DFT results

Li3NpO4 (Fmmm) by PBEsol -> cell volume per atom 10 Å³ per atom
V2TiZr2N5 (R3m), under uniaxial strain of +0.75% in the [0001] direction by r²SCAN -> cell volume per atom 10 Å³ per atom
ZnHg2SSe2 (P3m1), under 6 GPa by MS-B86bl -> cell volume per atom 20 Å³ per atom
Pb4H6Cl10Si4 (P-1), at 1.5 GPa by r2SCAN+rVV10 -> cell volume per atom 22 Å³ per atom
MnAlB (Cmmm) by r2SCAN+rVV10 -> cell volume per atom 11 Å³ per atom
RuGaCl6 (R-3) by PBEsol -> cell volume per atom 20 Å³ per atom
Zr5TaRu8Ga2 (P2/m), under biaxial strain of +2.4% in the (100) plane by SevenNet-l3i5 (machine-learned potential) -> cell volume per atom 17 Å³ per atom
Sb4S3 (R-3m) by rev-vdW-DF2 -> cell volume per atom 26 Å³ per atom
Pb4As2O (I4mm) by GAM -> cell volume per atom 29 Å³ per atom
Hf2ZrNbO8 (C2/m) by r²SCAN -> cell volume per atom 12 Å³ per atom
Ti2Mg5 (R-3m) by r²SCAN -> cell volume per atom 21 Å³ per atom
ZrSeTe (C2/m), +0.8% uniaxial strain along [010] by r2SCAN+D3(BJ) -> cell volume per atom 29 Å³ per atom
Y2Nb3VGe4 (C222) by PBEsol -> cell volume per atom 18 Å³ per atom
Nb2WReS8 (Amm2) by r2SCAN+rVV10 -> cell volume per atom 18 Å³ per atom
V7Ir (Im-3m) by PET-OMAD-S (machine-learned potential) -> cell volume per atom 13 Å³ per atom
C6H6IN (P21/m) by PET-OMat-S+D3(BJ) (machine-learned potential) -> cell volume per atom 12 Å³ per atom
WNi8 (I4/mmm), -2.4% uniaxial strain along [100] by PET-OMat-S (machine-learned potential) -> cell volume per atom 11 Å³ per atom
HgZn3STe3 (R3m) by PBEsol -> cell volume per atom 27 Å³ per atom
Fe2MnPd (Fm-3m), at 15 GPa by PBEsol (remark: doubtful) -> cell volume per atom 11 Å³ per atom
ε-Ti2N by GFN1-xTB (tight binding) -> cell volume per atom 12 Å³ per atom [expt.: volume = 12.37 Å³/atom (diffraction)]
MnNi4 (I4/m) by MACE-MPA-0 (machine-learned potential) -> cell volume per atom 11 Å³ per atom
ScMnAu2 (P4/mmm) by MS1 (remark: not the ground state) -> cell volume per atom 18 Å³ per atom
L10 MnGa (P4/mmm) by r2SCAN+rVV10 (remark: not the ground state; doubtful: it relaxed to a cell whose proportions differ from the given one's by over 8%) -> cell volume per atom 15 Å³ per atom
K2AgAuS2 (C2/m) by r2SCAN+D3(BJ) -> cell volume per atom 26 Å³ per atom